compound	symmetry	case	theory	remark	result	measured
ScGaAl2N4	P2/m	-	TASK	-	hole effective mass mh* harmonically averaged over directions 0.567 mₑ	-
Sc3Y2Al2N7	R-3m	-	PET-OMat-S (machine-learned potential)	-	cell volume per atom 12 Å^3/atom	-
CaB2C2	Pnnm	-	HISS	-	calculated smallest direct gap 1.298 eV	-
CrB-type YGe	-	uniaxially strained by -3.6% along [100], zero transverse strain	r2SCAN	-	mean nearest-neighbour (NN) spacing 2.801 angstrom; smallest first-neighbour distance of germanium 2.682 angstrom; longest center-to-vertex distance in the Ge coordination polyhedron 3.164 angstrom	-
LaZnAl2Si	Fmm2	-	optB88-vdW	-	cell volume per atom 20 Å^3/atom	-
HfNi2Si2	I4/mmm, tetragonal	external pressure of 5 GPa	PBEsol	-	cell volume per atom 13 Å^3/atom	-
Nb2Os	P-3m1, trigonal	-	HSE12s	-	lowest zone-center optical phonon frequency (negative if imaginary) 151.7 cm⁻¹	-
MgCdCu4O6	Pmm2, orthorhombic	-	HSE03	doubtful: a missing or small moment may come from starting with too little spin, or none	calculated bandgap energy 0.0 eV	-
full-Heusler Co2FeAl	-	(001) in-plane biaxial strain of -3%, no out-of-plane cell relaxation	PBEsol+DMFT	-	calculated bandgap energy 0.0 eV	-
V2GaC MAX phase	-	+1.5% (0001) biaxial strain	HSE06	-	calculated bandgap energy 0.0 eV	-
alpha-NaFeO2-type SrHfN2	-	-	LMBJ	-	calculated smallest direct gap 1.987 eV	-
Cu3Au-type Pt3Sn	-	-0.5% (111) biaxial strain	r2SCAN	without LO-TO splitting	highest-frequency Γ mode without LO–TO splitting 174 cm⁻¹	-
La2AlTe	P4/mmm	-	PET-OMat-S (machine-learned potential)	-	lowest zone-center optical phonon frequency (negative if imaginary) 51.00 cm⁻¹	-
LiAlS2	I-42d, tetragonal	-	PET-OMat-S (machine-learned potential)	-	bulk modulus 46 GPa	-
Au2ZnSiSe2S2	C2, monoclinic	-	r2SCAN	-	GH 16.70 GPa; VRH Young's modulus 44.21 GPa; Poisson's ratio (Voigt–Reuss–Hill average) 0.323; speed of sound (longitudinal, polycrystalline) 3.151 km s⁻¹; polycrystalline transverse sound velocity 1.610 km s⁻¹; ΘD (elastic) 189.2 K	-
K2Na2SeTe	P4mm	-	PBEsol	-	GH 10.95 GPa; VRH Young's modulus 27.73 GPa; C11 36.93 GPa; C12 6.27 GPa; C13 14.60 GPa	-
BiSb3P4Se4	P1, triclinic	-	vdW-DF-cx	doubtful	conduction-band effective mass 0.37 mₑ	-
tetragonal SrHfO3	I4/mcm, tetragonal	-	r2SCAN	without LO-TO splitting	highest-frequency Γ mode without LO–TO splitting 830 cm⁻¹	-
Rb4K2Au4BrCl	Imm2	-	r2SCAN	-	ρ 5.598 g/cc; mean nearest-neighbour (NN) spacing 3.449 angstrom; a-axis length 5.666 angstrom; lattice constant b 5.689 angstrom; lattice parameter c 24.36 angstrom; average distance between Rb and its 8 nearest neighbours 3.499 angstrom	-
BaZrP2O8	P-3m1, trigonal	-	SevenNet-l3i5 (machine-learned potential)	-	cell volume per atom 16 Å^3/atom	-
Hg4ZnSSe4	R3m, rhombohedral	in the Cd4ZnSSe4 lattice	PBEsol	without LO-TO splitting	highest-frequency Γ mode without LO–TO splitting 267 cm⁻¹	-
Ga2Al3N5	I4/mmm, tetragonal	applied [110]–[001] shear of +2.4%	PET-MAD-S 1.6 (machine-learned potential)	-	E(ε) − E(0) 4.205 meV atom⁻¹; shear stress component 6.423 GPa	-
wurtzite InP	P63mc	-2.4% biaxial strain in the (11-20) plane, other dimensions held	PBEsol	doubtful	static dielectric constant κ 13	unstrained InP (zincblende, F-43m): static permittivity = 12.6 (298 K)
orthorhombic IrSi	-	-	PBEsol	-	cell volume per atom 14 Å^3/atom	volume = 13.99 Å³/atom (diffraction)